DFT results

## In2 S4 Sc1 (Imma)
HSE06 with spin-orbit coupling results
HSE06 energy gap without minus with spin-orbit interaction: 0.00 eV

## La5Sb3 (P63/mcm)
revTPSS results
magnetic moment: 0.00 Bohr magnetons per atom

## As1 Ge2 Te6 (C2/c), H in an interstitial position
r²SCAN+rVV10 results
E$_b$ of one added H atom: -0.46 eV
volume change on inserting one H atom: 22.5 Å3
difference in total cell magnetic moment (with minus without one interstitial H atom): 0.00 Bohr magnetons

## silver molybdate (Fd-3m)
DFT (r2SCAN) results
atomic volume: 14.4 Å3/atom
experimental value: volume = 14.45 Å³/atom (298 K, diffraction)

## AuCu3-type YSn3 (Pm-3m)
DFT (r2SCAN) results
E$_{form}$: -0.40 eV per atom
experimental value: formation enthalpy = -209.2 kJ/mol, or -0.5421 eV/atom (calorimetry)

## BaVSi3O9 (Cc)
r²SCAN+U results
remark: the magnetic order is undecided
magnetic moment: 0.07 Bohr magnetons per atom

## orthorhombic potassium magnesium chloride
DFT (r2SCAN) results
D$_{calc}$: 2.34 g cm⁻³
E$_{compound}$ − E$_{competing}$ phases: 9 meV per atom
E$_{coh}$ per atom: 3.50 eV per atom
experimental value: density = 2.34 g/cm³ (orthorhombic perovskite, single crystal, direct density measurement)

## selenium (R-3)
DFT (r2SCAN) results
ε$_∞$ (r2SCAN): 9.82
experimental value: Se (amorphous): electronic permittivity = 5.95 (square of refractive index)